Calculated properties

We ran DFT (r2SCAN) on the Mg₄Sb₂O(0 0 1) surface (I4/mmm, no. 139) (21.6 Å film) and found that its ionisation energy is 4.37 eV.
We ran hybrid DFT (HSE06) on the neutral H interstitial in CaFCl (P6₃/mmc, no. 194) (24-atom cell) and found that its calculated largest energy gap near the Fermi level is 3.478 eV, its calculated occupied-unoccupied gap is 3.478 eV, its total spin moment per cell is 1 μB and its largest local spin magnetic moment μ_spin is 0.660 μB.
We ran MACE-MPA-0 (machine-learned potential) on WMo₃C₄ (Imm2, no. 44) and found that its VRH shear modulus G is 172.7 GPa and its VRH Young's modulus is 452.1 GPa.
We ran vdW-DF-cx on the (100) surface of TiVO4 (P-421m) (6.8 Å film) (remark: doubtful: it includes the strain energy of another functional's geometry) and found that its surface energy per unit area is 1.11 J m⁻².
We ran DFT-PBEsol on the Te₂GeO₆(0 1 0) surface (P2₁/c, no. 14) (13.8 Å film) and found that its EA is 4.22 eV.
We ran HSE03 on a neutral Ga-site vacancy (site 3 of 6) in Ga₆P₅As (Cm, no. 8) (36-atom cell) and found that its largest local spin magnetic moment μ_spin is 0.167 μB.
When the (110) surface of NbNi2Al (Fm-3m) (4.2 Å film) is calculated with DFT-PBEsol, the vacuum work function is 4.56 eV.
We ran DFT-PBEsol on LaB₂ (Fmmm, no. 69) and found that its atomic volume is 18.2 Å³ per atom.
When Ba (Im-3m) is measured, the volume is 63.44 Å³/atom (300 K, diffraction). When bcc Ba is calculated with DFT-PBEsol, the atomic volume is 58.5 Å³ per atom.
We ran DFT (r2SCAN) on a neutral Si-on-Pt antisite in PtNiSi2 (Pmn21) (32-atom cell, from the pure elements) (remark: doubtful: it includes the strain energy of another functional's geometry) and found that its defect formation energy is 3.37 eV.
We ran DFT-PBEsol on KO3Cl phase II (R3m) and found that its ω_max(Γ) of the simulation cell is 952.8 cm^-1.
We ran PET-OMat-S+D3(BJ) (machine-learned potential) on Rb₂ClI (P4/mmm, no. 123) and found that its C44 is 4.04 GPa, its ν_VRH is 0.292, its v_L (polycrystal) is 2.605 km/s, its polycrystalline shear wave velocity is 1.411 km/s and its Θ_D (elastic) is 141.8 K.